{"formula": "C", "sg": "Fd-3m", "case": "-1% uniaxial strain along [001]", "xc": "GW (G0W0@PBEsol)", "computed direct gap E_g,dir [eV]": 7.126, "measured": "unstrained C (diamond, Fd-3m): smallest direct gap = 7.0 eV (approximate, optical spectrum threshold)"}
{"formula": "AgSbI4", "sg": "P3m1", "xc": "PBE+D3(BJ)", "G_VRH [GPa]": 2.72, "E_Hill [GPa]": 7.91, "elastic modulus C11 [GPa]": 33.57, "elastic modulus C12 [GPa]": 25.48, "elastic modulus C13 [GPa]": 26.46, "elastic modulus C33 [GPa]": 51.57}
{"formula": "BaHfS3", "sg": "P63/mmc", "xc": "DFT-PBE", "heat of formation [eV atom⁻¹]": -1.82}
{"formula": "HfSnTe4", "sg": "P2/m", "xc": "rev-vdW-DF2", "heat of formation [eV atom⁻¹]": -0.43}
{"formula": "HfSnS4", "sg": "P3m1", "case": "+2% biaxial strain in the (0001) plane", "xc": "GW (G0W0@LDA)", "computed band gap E_g [eV]": 1.88}
{"formula": "FeNi3Si4", "sg": "R3", "xc": "DFT-PBE", "computed band gap E_g [eV]": 0.00}
{"formula": "CoNi2Cu", "sg": "Cmmm", "xc": "rSCAN", "density of states within about 0.2 eV of the Fermi energy [states/eV per atom]": 0.799, "mean magnitude of the group velocity on the Fermi surface [10⁵ m/s]": 3.426, "electron spin polarization in an energy window around E_F [%]": -62.66, "maximum spin magnetic moment on a single atom [μ_B]": 1.936}
{"formula": "CuSb4", "sg": "Ccce", "xc": "MACE-MPA-0 (machine-learned potential)", "remark": "without LO-TO splitting", "highest Γ-point phonon frequency [cm^-1]": 125}
{"formula": "CoNiGe", "sg": "P3m1", "xc": "DFT (LDA)", "net magnetic moment μ [Bohr magnetons per atom]": 0.00}
{"formula": "Pb3Sn2S2Se3", "sg": "R3m", "xc": "DFT-PBEsol", "remark": "without LO-TO splitting", "highest Γ-point phonon frequency [cm^-1]": 218}
{"formula": "tetragonal LaVO4", "sg": "I41/amd", "case": "+3% biaxial strain in the (100) plane", "xc": "DFT-r2SCAN", "strain energy [meV per atom]": 21.44, "mean biaxial stress (tension positive) [GPa]": 7.238}
{"formula": "rock-salt GeSe", "sg": "Fm-3m", "xc": "DFT (LDA)", "incompressibility [GPa]": 70, "measured": "GeSe (Pnma): bulk modulus = 37.9 GPa"}
{"formula": "HfTa2Mo2C5", "sg": "C2/m", "case": "+4.5% shear strain between [100] and [010]", "xc": "DFT-r2SCAN", "density of states within about 0.2 eV of the Fermi energy [states/eV per atom]": 0.293}
{"formula": "RuIrSi4", "sg": "R-3m", "xc": "PW91", "density of states within about 0.2 eV of the Fermi energy [states/eV per atom]": 0.405}
{"formula": "GaP", "sg": "R-3m", "xc": "GFN1-xTB (tight binding)", "v_t (polycrystal) [km s⁻¹]": 3.073, "Debye temperature from elastic constants [K]": 354.9, "measured": "GaP (F-43m): transverse speed of sound = 3.75 km/s, Debye temperature = 446 K (300 K)"}
{"formula": "1T-SnSe2", "sg": "P-3m1", "xc": "DFT (LDA)", "computed band gap E_g [eV]": 0.16, "measured": "band gap = 1.0 eV (CdI2 type (C6), indirect)"}